{"compound": "InAlPSb", "space_group": "Cm, monoclinic", "method": "optB86b-vdW", "remark": "doubtful: it includes the strain energy of another functional's geometry", "ΔH_f [eV atom⁻¹]": -0.21}
{"compound": "VWC", "space_group": "P31m, trigonal", "method": "GGA-PBEsol", "softest optical mode frequency at q = 0 (negative if unstable) [cm^-1]": 137.5, "phonon-limited basal-plane resistivity at 300 K [μΩ·cm]": 36.53, "phonon-limited electrical resistivity ρ_c at 300 K [μΩ·cm]": 26.35, "dimensionless electron–phonon coupling λ_el-ph": 0.450, "electron MFP at 300 K [nm]": 3.814}
{"compound": "Ba2TaSnO6", "space_group": "P4/mmm, tetragonal", "method": "r2SCAN+SOC", "near-Fermi-level density of states (DOS, window half-width ≈ 0.2 eV) [states/eV per atom]": 0.105}
{"compound": "Mo2PtNi", "space_group": "Pmm2", "method": "HSE", "B_0 [GPa]": 286}
{"compound": "TiRu3", "space_group": "P6_3/mmc, hexagonal", "system": "in the unit cell of MoRu3", "method": "r²SCAN", "softest optical mode frequency at q = 0 (negative if unstable) [cm^-1]": 84.97}
{"compound": "Sc3InN4", "space_group": "P-43m, cubic", "method": "r²SCAN", "highest Γ-point phonon frequency of the simulation cell [cm^-1]": 623.7, "mixing enthalpy with respect to F-43m InN and F-43m ScN [meV atom⁻¹]": -2.700}
{"compound": "tetragonal BaWO4", "method": "WC", "calculated energy band gap [eV]": 4.56}
{"compound": "Al3P2As", "space_group": "I-4m2, tetragonal", "system": "under biaxial strain of +1.5% in the (001) plane", "method": "r²SCAN", "softest optical mode frequency at q = 0 (negative if unstable) [cm^-1]": 119.1, "orientation-averaged phonon thermal conductivity at 300 K [W m-1 K-1]": 53.36, "in-plane (⊥ c) lattice thermal conductivity at 300 K [W m-1 K-1]": 61.98, "mean phonon thermal conductivity κ_ph at 300 K, excluding phonon-isotope scattering [W m-1 K-1]": 53.36}
{"compound": "C4BiSbO6", "space_group": "Cm, monoclinic", "method": "OFR2", "harmonic mean of the directional hole effective masses [m_e]": 0.704}
{"compound": "Ga3AlAs2Bi2", "space_group": "Pmm2", "system": "on the lattice of Ga3AlAs2Sb2", "method": "GGA-PBEsol", "calculated energy band gap [eV]": 0.00}
{"compound": "NbAlCo4", "space_group": "F-43m", "method": "GGA-PBEsol", "density ρ [g/cc]": 8.357, "mean nearest-neighbour distance [Å]": 2.440, "a [Å]": 6.563, "average Al-site bond length (16 nearest neighbors) [Å]": 2.749}
{"compound": "HgBiSbF8", "space_group": "Cm, monoclinic", "method": "GGA-PBEsol", "ΔH_f [eV atom⁻¹]": -2.08}
{"compound": "AgZr4InC2", "space_group": "P-6m2", "method": "AM05", "ΔH_f [eV atom⁻¹]": -0.65}
{"compound": "MoAl3", "space_group": "P6_3/mmc, hexagonal", "measured": "MoAl3 (Cm): volume 15.11 Å³/atom (diffraction)", "method": "rSCAN", "volume [A^3/atom]": 14.9}
{"compound": "Pd2AuIn", "space_group": "P4/mmm, tetragonal", "method": "r²SCAN", "remark": "without LO-TO splitting", "highest-frequency Γ mode without LO–TO splitting [cm^-1]": 179}
{"compound": "Ti5Pt3", "space_group": "P-4m2, tetragonal", "method": "PET-MAD-S 1.6 (machine-learned potential)", "ΔH_f [eV atom⁻¹]": -0.87}
{"compound": "Pd5Ag4", "space_group": "I4/mmm, tetragonal", "method": "HSE", "volume [A^3/atom]": 16.0}
{"compound": "hexagonal diamond Si", "system": "under biaxial strain of +1% in the (11-20) plane", "measured": "unstrained Si (4-layer polytype, P63/mmc): highest zone-centre phonon 516 cm⁻¹ (powder, Raman at room temperature)", "method": "GGA-PBEsol", "remark": "without LO-TO splitting", "highest-frequency Γ mode without LO–TO splitting [cm^-1]": 498}
{"compound": "AuAgZnIn", "space_group": "F-43m, cubic", "method": "GGA-PBEsol", "volume [A^3/atom]": 17.3}
{"compound": "Ta2NbWC2", "space_group": "P3m1, trigonal", "method": "MACE-MPA-0 (machine-learned potential)", "volume [A^3/atom]": 13.6}
{"compound": "Rh2PdGa", "space_group": "I4/mmm, tetragonal", "method": "LDA", "near-Fermi-level density of states (DOS, window half-width ≈ 0.2 eV) [states/eV per atom]": 1.229, "average electron speed at the Fermi level [10⁵ m/s]": 2.359}
{"compound": "ScAlSi", "space_group": "P-62m, hexagonal", "method": "r²SCAN", "intrinsic resistivity at 300 K [μΩ·cm]": 62.5}
{"compound": "PtGe2", "space_group": "Fm-3m, cubic", "measured": "PtGe2 (Pnnm): volume 17.39 Å³/atom (diffraction)", "method": "HSE", "volume [A^3/atom]": 18.0}
{"compound": "TcNiPdSe6", "space_group": "P312, trigonal", "method": "r2SCAN+rVV10", "density ρ [g/cc]": 6.736, "mean nearest-neighbour distance [Å]": 2.442, "a [Å]": 6.313, "lattice parameter c [Å]": 5.263, "average Tc-site bond length (6 nearest neighbors) [Å]": 2.520}
{"compound": "MnCuGa", "space_group": "P6_3/mmc, hexagonal", "method": "SevenNet-l3i5 (machine-learned potential)", "softest optical mode frequency at q = 0 (negative if unstable) [cm^-1]": 41.93}
{"compound": "TiSnPtTe6", "space_group": "P3m1", "method": "HSE06+D3(BJ)", "ΔH_f [eV atom⁻¹]": -0.46}
{"compound": "NiAs-type BaO", "system": "under biaxial strain of -3% in the (11-20) plane", "method": "LDA", "softest optical mode frequency at q = 0 (negative if unstable) [cm^-1]": 94.38}
{"compound": "infinite-layer LaNiO2", "system": "under biaxial strain of -2.4% in the (001) plane", "method": "r²SCAN", "near-Fermi-level density of states (DOS, window half-width ≈ 0.2 eV) [states/eV per atom]": 0.131, "spin polarisation of the electronic states near the Fermi level [%]": 52.06, "maximum site-projected spin moment [μB]": 0.868}
{"compound": "CoPdAgIn", "space_group": "Pmmm, orthorhombic", "method": "GGA-PBEsol", "remark": "doubtful: it relaxed to a cell whose proportions differ from the given one's by over 8%", "volume [A^3/atom]": 15.3}
{"compound": "α-MgCl2", "space_group": "R-3m", "measured": "band gap 7.5 eV (estimated from Cl K X-ray emission and absorption spectra)", "method": "HSE06+D3", "calculated E_g (direct) [eV]": 7.051}
{"compound": "Ruddlesden–Popper Cs3Cd2Cl7", "method": "SevenNet-0 (machine-learned potential)", "B_0 [GPa]": 23}
{"compound": "GaB4As4Sb", "space_group": "Imm2", "method": "optB88-vdW", "remark": "doubtful: the gap is so narrow that the bands may be inverted", "conduction-band effective mass [m_e]": 0.33}